First-principles data

According to PBEsol, Ni₁₄MoV (space group Imm2) has a calculated band gap of 0.00 eV.
According to PBEsol, a (010)-oriented surface of ordered GeSe₀.₂₅Te₀.₇₅ (space group P2/c) (16.5 Å film) has a calculated band gap of 0.44 eV.
According to HSE06, a (112̄0)-oriented surface of Au₂TlKTe₂ (space group P3̄m1) (9.3 Å film) has a calculated band gap of 2.14 eV.
According to HSEsol, the (100) surface of Ni2AuGa (space group Pmma) (8.9 Å film) has a calculated band gap of 0.00 eV.
According to HSE06, a (010)-oriented surface of Si₃Ge₂Sn (space group Cm) (6.0 Å film, hydrogen-capped) has a calculated band gap of 1.96 eV.
At the HSE06 level, a (101̄0)-oriented film of RhSr₆Sb₂ (about 8 Å thick (on the ordered crystal's own axes), with Ca for the outermost Sr) shows a calculated band gap of 0.00 eV.
At the GW (G₀W₀@PBE) level, Sn₃ZrS₇Se (space group Pm) shows a calculated band gap of 1.19 eV.
According to r2SCAN, the (10-10) surface of Mg4Au3As (space group R-3m) (5.3 Å film) has a calculated band gap of 0.00 eV.
At the HSE06 level, a (100)-oriented surface of BiCdBaF (space group P4/nmm) (9.3 Å film) shows a calculated band gap of 0.84 eV.
According to HSE06, a (010)-oriented surface of TaMg₂N₃ (space group C2/m) (9.2 Å film) has a calculated band gap of 1.48 eV.
According to HSEsol+SOC, a (100)-oriented surface of NaBGeO₄ (space group I4̄) (7.2 Å film) has a calculated band gap of 4.45 eV.
According to BEEF-vdW, a (101̄0)-oriented surface of Sn₆CuCo (space group R3̄) (5.3 Å film) has a calculated band gap of 0.00 eV.
At the PBEsol level, a (100)-oriented surface of Pd₂Pt₈Rh (space group C2/m) (6.8 Å film) shows a calculated band gap of 0.00 eV.
According to MS2, Sb4SiSe4S4 (space group Imm2) has a calculated band gap of 0.84 eV.
Experiment gives GaTe0.5Se0.5 (alloy, monoclinic, C2/m) a band gap of 1.8 eV (nanostructure, photoluminescence). According to HSE06+D3, a sheet of Ga2TeSe (space group P63mc) (2 layers) has a calculated band gap of 1.75 eV.
According to HSE06, Al₂IrTi (space group I4̄m2) has a calculated band gap of 0.00 eV.
At the HSE06 level, a (001)-oriented surface of Ta₄HfC₅ (space group I4/m) (4.5 Å film) shows a calculated band gap of 0.00 eV.
According to HSE06+D3, Ga₆InAlTe₄Se₄ (space group P1) has a calculated band gap of 1.23 eV.
At the BEEF-vdW level, a (100)-oriented surface of IrTaCa (space group P4/nmm) (8.9 Å film) shows a calculated band gap of 0.00 eV.
According to LDA, Ag₂Au₃ (space group I4/mmm) has a calculated band gap of 0.00 eV.
According to HSE06, a (110)-oriented surface of Au₄Si (space group I4̄2m) (8.0 Å film) has a calculated band gap of 0.00 eV.
At the HSE06 level, a (110)-oriented surface of CuAgScY (space group P4mm) (7.2 Å film) shows a calculated band gap of 0.00 eV.
At the r2SCAN level, FeBiO₃ (space group R3̄c) (remark: doubtful: the gap is so narrow that the bands may be crossed or inverted) shows a calculated band gap of 0.09 eV.
At the HSE06 level, a (101̄0)-oriented surface of Co₅Fe (space group P3̄m1) (13.6 Å film) shows a calculated band gap of 0.00 eV.